| compound | symmetry | system | method | remark | result | experiment |
|---|---|---|---|---|---|---|
| FeHfSr2O6 | Fm-3m | - | DFT (LDA) | - | D(E) averaged from about 0.2 eV below to about 0.2 eV above EF 0.374 states/eV per atom; spin polarization P close to the Fermi level -99.99 %; max. atomic spin moment ms 1.721 Bohr magnetons | - |
| CuMgCaS3 | P-6 | +1% [0001] uniaxial strain | DFT (PBE) | - | lattice parameter a 6.316 angstrom; cell parameter along the c axis 3.676 angstrom; calculated density 2.931 g/cc; mean NN distance 2.401 angstrom; smallest first-neighbour distance of copper 2.223 angstrom; maximum distance from Cu to its first-shell neighbors 2.223 angstrom | - |
| Cu5Na3O4 | Cm | -1.6% biaxial strain parallel to (001) | HSEsol | - | calculated Eg 2.2 eV | - |
| HfZr2O6 | I4/mmm | 6 GPa | HSE06@PBE | - | calculated minimum direct band gap 5.614 eV | - |
| ZrCu | Cm | -3% biaxial strain parallel to (010) | DFT (r2SCAN) | - | D(E) averaged from about 0.2 eV below to about 0.2 eV above EF 0.922 states/eV per atom | - |
| wurtzite AlN | P63mc | - | DFT (r2SCAN) | - | V/N 10 Å³/atom | volume = 10.43 Å³/atom (diffraction) |
| GeSi3O8 | Immm | - | DFT (PBEsol) | - | lattice parameter a 5.463 angstrom; lattice parameter b 5.991 angstrom; cell parameter along the c axis 6.040 angstrom; calculated density 4.786 g/cc; mean NN distance 1.778 angstrom; smallest first-neighbour distance of oxygen 1.762 angstrom | - |
| MnFe2Pt | P3m1 | - | DFT (PBE) | doubtful | net spin moment 2.1 Bohr magnetons per atom | - |
| TiSiC2 | R3m | +1.6% [0001] uniaxial strain | GW (G0W0 from PBE) | - | calculated minimum direct band gap 1.897 eV | - |
| Ru2BiRbO6 | P4/mmm | - | SevenNet-l3i5 (machine-learned potential) | - | formation energy per atom -1.0 eV/atom | - |
| PbSnO2 | P4mm | -4.5% biaxial strain parallel to (001) | r²SCAN+rVV10 | without LO-TO splitting | maximum zone-center phonon frequency (no LO-TO splitting) 537 1/cm | - |
| Ge2TaAsTe5 | P3m1 | - | SevenNet-0 (machine-learned potential) | doubtful: it includes the strain energy of another functional's geometry | formation energy per atom -0.1 eV/atom | - |
| SnPdCu | I4/mmm | - | DFT (PBEsol) | - | formation energy per atom -0.3 eV/atom | - |
| ZrGeO4 | P4/nbm | - | DFT (PBEsol) | - | frequency of the lowest Γ-point optical mode (negative values denote imaginary frequencies) 136.8 1/cm | - |
| Hf2CaO5 | Cmcm | +0.75% biaxial strain parallel to (001) | DFT (LDA) | - | calculated Eg 4.6 eV | - |
| Ti2N | P42/mnm | with the lattice vectors of Zr2N | DFT (PBE) | - | D(E) averaged from about 0.2 eV below to about 0.2 eV above EF 0.655 states/eV per atom | - |
| CuAgCo2 | P2/m | +0.75% biaxial strain parallel to (001) | EAM (force field) | - | ΔE vs. the undeformed cell 1.115 meV atom⁻¹; mean biaxial stress (tension positive) 1.791 GPa | - |
| GaAgPtIn | F-43m | with the lattice vectors of MgPtAgGa | DFT (PBEsol) | - | mean NN distance 2.742 angstrom; average In-site bond length (8 nearest neighbors) 2.742 angstrom | - |
| Bi3Ba4KO | I4/mcm | - | DFT (PBE) | - | calculated density 5.831 g/cc; mean NN distance 2.930 angstrom; lattice parameter a 9.102 angstrom; cell parameter along the c axis 16.93 angstrom; average first-shell bond length around the Bi site 3.954 angstrom | a = 8.967, c = 16.664 Å (293 K, diffraction) |
| Al3ScN4 | P3m1 | - | DFT (PBE) | - | frequency of the lowest Γ-point optical mode (negative values denote imaginary frequencies) 119.1 1/cm; mean electronic dielectric constant ε∞ 5.287 | - |
| TiNa4P2O9 | Cmme | uniaxial strain ∥ [001]: +2%, transverse dimensions constant | DFT (PBEsol) | - | frequency of the lowest Γ-point optical mode (negative values denote imaginary frequencies) -107.0 1/cm | - |
| AlB3N2P2 | R3m | 3 GPa | DFT (PBEsol) | - | lattice parameter a 3.028 angstrom; cell parameter along the c axis 29.59 angstrom; calculated density 3.166 g/cc; mean NN distance 1.786 angstrom; smallest first-neighbour distance of aluminum 1.855 angstrom; maximum distance from Al to its first-shell neighbors 1.896 angstrom | - |
| SnSi6C5Ge2 | R3m | - | rev-vdW-DF2 | - | V/N 14 Å³/atom | - |
| Ni2Pt2GeSi3 | Pm | +1.6% biaxial strain parallel to (001) | SCAN | - | D(E) averaged from about 0.2 eV below to about 0.2 eV above EF 0.300 states/eV per atom | - |